Calculated properties

crystal  space group  case  theory  remark  result  expt.
AgCdSb  F-43m, #216  -  r2SCAN+rVV10  -  bulk elastic modulus 72 GPa  -
DyTl  Pm-3m  compare: structure  PBEsol  4f levels left out  GGA-PBEsol atomic volume 25.83 Å³ per atom; PBEsol formation enthalpy ΔHf at 0 K -0.423 eV/atom  volume 26.22 Å³/atom (diffraction)
Pd5S2(100)  C2/c, #15  -  RPBE  -  RPBE-calculated oxygen adsorption energy ΔE_O* 1.51 eV; ΔE_ads(OH) at the RPBE level 1.02 eV; RPBE adsorption energy difference ΔE_O − ΔE_OH 0.50 eV  -
Gd3Sc5O12  Ia-3d  -  HSE06  -  calculated direct band gap 5.57 eV  -